Calculated properties

tetragonal LaPdGe (I41md) by anisotropic Eliashberg theory in PBEsol => Tc (aniso. Eliashberg) 3.2 K
trigonal Li2Ge (P-3m1) by anisotropic Eliashberg theory in PBEsol => Tc (aniso. Eliashberg) 1.4 K
tetragonal Hf2Ta5In (P4/mmm) by anisotropic Eliashberg theory in PBEsol => Tc (aniso. Eliashberg) 6.7 K
epsilon-NiIn (P6/mmm) by anisotropic Eliashberg theory in PBEsol => Tc (aniso. Eliashberg) 0.0 K
HfPd5 (Cmmm) by anisotropic Eliashberg theory in PBEsol => Tc (aniso. Eliashberg) 0.0 K
cubic AgS2 (Pa-3) by anisotropic Eliashberg theory in PBEsol => Tc (aniso. Eliashberg) 2.9 K
hexagonal Rh2BH (P63/mmc) by anisotropic Eliashberg theory in PBEsol => Tc (aniso. Eliashberg) 1.3 K
tetragonal IrBe2 (I4/mmm) by anisotropic Eliashberg theory in PBEsol => Tc (aniso. Eliashberg) 0.3 K
cubic Li2PtGa (F-43m) by anisotropic Eliashberg theory in PBEsol => Tc (aniso. Eliashberg) 0.3 K
Ra2CuZn (R3m) by anisotropic Eliashberg theory in PBEsol => Tc (aniso. Eliashberg) 0.0 K
orthorhombic MgIn2 (Cmmm) by anisotropic Eliashberg theory in PBEsol => Tc (aniso. Eliashberg) 1.3 K
LiPd2H2 (I4/mmm) by anisotropic Eliashberg theory in PBEsol => Tc (aniso. Eliashberg) 1.6 K
rhombohedral La2NCl (R-3m) by anisotropic Eliashberg theory in PBEsol => Tc (aniso. Eliashberg) 0.0 K
LiPtBe2 (Fm-3m) by anisotropic Eliashberg theory in PBEsol => Tc (aniso. Eliashberg) 2.9 K
orthorhombic tungsten monoboride by anisotropic Eliashberg theory in PBEsol => Tc (aniso. Eliashberg) 5.8 K [measured: superconducting temperature 2.8 K (by magnetic measurements)]
cubic lanthanum monobismuthide (LaBi) (Fm-3m) by anisotropic Eliashberg theory in PBEsol => Tc (aniso. Eliashberg) 0.0 K
cubic ordered Ba0.25Sr0.5Ca0.25 (Fm-3m) by anisotropic Eliashberg theory in PBEsol => Tc (aniso. Eliashberg) 0.0 K
orthorhombic hafnium monoboride (HfB) (Cmcm) by anisotropic Eliashberg theory in PBEsol => Tc (aniso. Eliashberg) 0.3 K [measured: HfB (cubic, Fm-3m): superconducting temperature 3.1 K]
Hf3Te2 (I4/mmm) by anisotropic Eliashberg theory in PBEsol => Tc (aniso. Eliashberg) 0.1 K
Nb5W (P-3m1) by anisotropic Eliashberg theory in PBEsol => Tc (aniso. Eliashberg) 7.5 K
cubic Au2HfIn (Fm-3m) by anisotropic Eliashberg theory in PBEsol => Tc (aniso. Eliashberg) 0.3 K
hexagonal BaCuSi (P-6m2) by anisotropic Eliashberg theory in PBEsol => Tc (aniso. Eliashberg) 1.7 K
HfZrN2 (R-3m) by anisotropic Eliashberg theory in PBEsol => Tc (aniso. Eliashberg) 7.5 K
TiSb2 (I4/mcm) by anisotropic Eliashberg theory in PBEsol => Tc (aniso. Eliashberg) 0.0 K